Computed values

Ag2CoSiTe4 [I-42m], +2.4% biaxial strain in the (001) plane, other dimensions held by HSE06 -> theoretical E_gap 0.85 eV
HfSn2S6 [P-31m] by r2SCAN+D3(BJ) -> mean atomic volume 23.0 Å³ per atom
tetragonal SrCuF4 [I4_1/a, tetragonal] by SevenNet-l3i5 (machine-learned potential) -> elastic constant C44 19.67 GPa, ν (Hill average) 0.342, vL (polycrystal) 4.543 km s⁻¹, transverse elastic wave velocity in the polycrystal 2.224 km s⁻¹, elastic Debye temperature θD 301.5 K
MgZn7O8 [P3m1] by MACE-MPA-0 (machine-learned potential) -> formation energy from the elements -1.72 eV/atom
rhombohedral ScTi2VO6 [R3, rhombohedral], R3 configuration, 25% heteroatomic pairs by PET-OMat-S (machine-learned potential) -> mean atomic volume 11.1 Å³ per atom
RuCo4Ni3 [Pmm2] by AM05 -> total magnetic moment per atom 0.88 Bohr magnetons per atom
tetragonal Ga2Al3N5 [I4/mmm, tetragonal] by HSE06 -> theoretical Eg^dir 4.336 eV [observed: Ga2Al3N5 (alloy, P63mc): band gap 5.0 eV (film, 10 K, band-edge photoluminescence peak)]
monoclinic Rb2AsGeH [P2_1/m, monoclinic] by PBEsol (remark: doubtful: the gap is so narrow that the bands may be inverted) -> electron effective mass m* 0.17 m0
CoNiAg2 [P-6m2] by LDA (remark: doubtful: it includes the strain energy of another functional's geometry) -> formation energy from the elements 0.43 eV/atom
rhombohedral Ag2Te3 [R-3m, rhombohedral] by HSE06+D3(BJ) -> formation energy from the elements 0.03 eV/atom
trigonal Hf2Nb2CN [P3m1, trigonal], at the lattice parameters of Ti2Nb2CN by HSE06 -> theoretical E_gap 0.00 eV
rhombohedral AsP3 [R3m, rhombohedral], biaxially strained by -1.5% in the (0001) plane by LDA -> electronic density of states near the Fermi level (within about 0.2 eV) 0.189 states/eV per atom, mean Fermi speed 5.320 10⁵ m/s